Computed values

AlAs (P42/mnm, No. 136) by PBEsol → volume 24.1 Å³ per atom [lab value: AlAs (F-43m): volume 22.67 Å³/atom (diffraction)]
Zn4S2SeTe (P-4m2) by PET-OMat-S (machine-learned potential) → formation energy -0.67 eV per atom
Ti2NbMo3 (C2/m, No. 12) by PBEsol → formation energy -0.09 eV per atom
RhAuCd4 (P4/mmm) by PET-MAD-S 1.6 (machine-learned potential) → volume 22.3 Å³ per atom